Computed values

With PBEsol, we obtain for SrPtGe3 (I4mm) an enthalpy of formation of -0.67 eV/atom. With MACE-MPA-0 (machine-learned potential), we obtain for TaVO5 (I4mm) an atomic volume of 17.6 Å³ per atom. Experimentally, TaVO5 (Pnma) has a volume of 16.19 Å³/atom (diffraction). With PBEsol, we obtain for Bi3AsSe2S (Cm) (at 8 GPa) a unit-cell edge length a of 6.964 angstrom, a cell length b of 8.582 angstrom, a lattice constant c of 5.655 angstrom, a D_calc of 9.588 g/cm³, an avg. NN distance rNN of 2.716 angstrom and an avg. 1NN shell distance (Bi site) of 3.287 angstrom. With PBEsol, we obtain for GaAl2PAs2 (I-4m2) (at 2 GPa) a hole effective mass (harmonic mean over directions) of 0.230 m0. With PBE+D3(BJ), we obtain for CdHgSe2 (R3m) an atomic volume of 29.1 Å³ per atom. Calculations on PbSi4C2Ge3 (R3m) with rev-vdW-DF2 yield a density of states within about 0.2 eV of the Fermi energy of 0.242 states/eV per atom. With PET-MAD-S 1.6 (machine-learned potential), we obtain for ordered In1.5Ga0.5NAs (Pmm2) (remark: without LO-TO splitting) a highest optical phonon frequency at Γ of 485 cm-1. Calculations on Hf2Ti2AlN3 (P-3m1) (at 8 GPa) with PW91 yield a density of states within about 0.4 eV of the Fermi energy of 0.272 states/eV per atom. Calculations on CrW2CN2 (Imm2) (on the lattice of CrNb2CN2) with PBEsol yield an avg. NN distance rNN of 2.100 angstrom and a mean bond length between the W site and its 6 nearest neighbours of 2.191 angstrom. With PBE+D3(BJ), we obtain for WMoS2Te2 (P3m1) (-1.5% biaxial strain in the (0001) plane) an energy relative to the unstrained structure of 6.711 meV atom⁻¹ and a direction-averaged in-plane stress σip (positive for tension) of -3.454 GPa. With MACE-MPA-0 (machine-learned potential), we obtain for HfCo2 (Fd-3m) (-1.5% (001) biaxial strain) an atomic volume of 13.4 Å³ per atom. When unstrained HfCo2 (Fd-3m) is measured, the volume is 13.68 Å³/atom (diffraction). With RPBE, we obtain for LiAg2Cd (Fm-3m) an atomic volume of 18.9 Å³ per atom. With LDA, we obtain for SnPbSi6 (R3m) a second-order elastic constant C44 of 36.73 GPa, a ν_VRH of 0.265, a polycrystalline longitudinal sound velocity of 5.386 km/s, a shear sound speed (polycrystalline) of 3.046 km/s and an elastic Debye temperature θD of 352.8 K. Calculations on a sheet of Sb2SSeTe (+3% biaxial strain in its plane) with PBE+D3(BJ) (remark: doubtful) yield a VBM depth below vacuum of 5.04 eV. With r2SCAN, we obtain for Pb4SeSTe2 (P4/mmm) (+4.5% shear strain between [001] and [110]) an energy relative to the unstrained structure of 3.372 meV atom⁻¹ and a τ of 0.756 GPa. With PBE, we obtain for Ti3V5C4 (P3m1) a magnetization M of 0.09 μB/atom. Calculations on ordered Ge0.25Si0.75C (Pmm2) ((001) biaxial strain, ε∥ = -3%, ε⊥ = 0) with rev-vdW-DF2 yield a density of states within about 0.2 eV of the Fermi energy of 0.194 states/eV per atom, an energy relative to the unstrained structure of 25.48 meV atom⁻¹ and a direction-averaged in-plane stress σip (positive for tension) of -12.73 GPa. Calculations on β-Ga2O3 (+3% [100] uniaxial strain) with HSE06@PBE yield a computed bandgap energy of 3.89 eV. When unstrained Ga2O3 (C2/m) is measured, the band gap is 4.9 eV (bulk). Calculations on Cr3Si-type Nb3Pt (+1% [110] uniaxial strain) with PET-OMat-S (machine-learned potential) yield an atomic volume of 17.6 Å³ per atom. Measurements on unstrained Nb3Pt (Pm-3n) find a volume of 17.16 Å³/atom (diffraction). With SevenNet-l3i5 (machine-learned potential), we obtain for Co2Ni2SnGe (P3m1) an enthalpy of formation of -0.12 eV/atom. With RPBE, we obtain for a sheet of TiSeTe (remark: doubtful) an electron affinity χ of 5.02 eV. Calculations on ordered TiSi0.5Ge0.5 (Pmmm) with PET-MAD-S 1.6 (machine-learned potential) yield an atomic volume of 15.2 Å³ per atom. With PBE, we obtain for CaGaN (P4/nmm) a computed bandgap energy of 0.00 eV. With r2SCAN, we obtain for NiFe (R-3m) (+1% biaxial strain in the (0001) plane) a magnetization M of 1.75 μB/atom. Measurements on unstrained Fe0.5Ni0.5 (alloy, Fm-3m) find a saturation moment per atom of 1.65 μB (magnetisation). With AM05, we obtain for Ta3Ti2C5 (C2/m) (-1.5% [010] uniaxial strain) a density of states within about 0.2 eV of the Fermi energy of 0.305 states/eV per atom. Calculations on TaMoIrAg (Pmm2) with LDA yield an atomic volume of 15.3 Å³ per atom. With PBE+D3(BJ), we obtain for stage-2 LiC12 (+2.4% [1-100] uniaxial strain) a mean transverse strain ε_trans of 0.019 %. With PBEsol, we obtain for TiNiAl2 (Pmc21) (on the lattice of TiPtAl2) a density of states within about 0.2 eV of the Fermi energy of 0.813 states/eV per atom. With SCAN, we obtain for ordered Cd0.2Mg0.8O (I-4m2) (-1.6% (001) biaxial strain) an electron band mass of 0.41 m0. With PBEsol, we obtain for CsNa2CuTe2 (P4mm) a softest optical mode frequency at q = 0 (negative if unstable) of -59.49 cm-1. Calculations on Mg3Zn4O7 (R3m) with PBE yield a computed bandgap energy of 1.12 eV. Calculations on Na3BN2 (P21/c) (-1.6% (100) biaxial strain) with revTPSS yield a computed bandgap energy of 1.91 eV.